{"compound": "Cs2 Mg1 Se8 Sn3", "space_group": "P212121", "method": "HSEsol", "formation energy per atom [eV per atom]": -0.85}
{"compound": "rhombohedral perovskite CsGeBr3", "method": "revPBE", "remark": "it relaxed far from the starting structure", "volume per atom [Å³/atom]": 48.6}
{"compound": "Br3 Mo1", "space_group": "Pmmn", "method": "r2SCAN0", "spin magnetic moment μS on the molybdenum atom [μB]": 2.15}
{"compound": "beta-AgI", "space_group": "P63mc", "method": "r2SCAN+rVV10", "bulk modulus K [GPa]": 32, "observed": "bulk modulus = 24 GPa (β)"}
{"compound": "inverse spinel NiFe2O4", "space_group": "Imma", "method": "BLYP", "remark": "without LO-TO splitting", "maximum zone-center phonon frequency (no LO-TO splitting) [cm⁻¹]": 574, "observed": "NiFe2O4 (alloy, Fd-3m): highest zone-centre phonon = 705 cm⁻¹ (295 K, polarized Raman)"}
{"compound": "BaV2O6·H2O", "space_group": "P212121", "method": "revPBE+D3", "volume per atom [Å³/atom]": 13.7}
{"compound": "As1 Cr1", "space_group": "Pnma", "method": "r2SCANh", "elastic stiffness coefficient c33 [GPa]": 146, "elastic stiffness coefficient c44 [GPa]": 98.8, "elastic stiffness coefficient c66 [GPa]": 56.6}
{"compound": "AlB2-type MgB2", "space_group": "P6/mmm", "method": "revPBE+D3", "remark": "without LO-TO splitting", "maximum zone-center phonon frequency (no LO-TO splitting) [cm⁻¹]": 706}
{"compound": "Au1 I3 Rb1", "space_group": "C2/m", "system": "structure relaxed with r2SCAN+rVV10", "method": "mTASK", "calculated minimum direct energy gap [eV]": 0.80}
{"compound": "wurtzite ZnO", "space_group": "P63mc", "method": "LAK", "a [Å]": 3.273, "c-axis lattice parameter [Å]": 5.279, "observed": "a = 3.249, c = 5.207 Å (wurtzite, 300 K)"}
{"compound": "Co2FeGa", "space_group": "Fm-3m", "method": "DFT (PBE)", "volume per atom [Å³/atom]": 11.7, "observed": "volume = 11.80 Å³/atom (diffraction)"}
{"compound": "GdFeO3-type BaZrS3", "method": "r2SCAN+D3", "volume per atom [Å³/atom]": 24.8}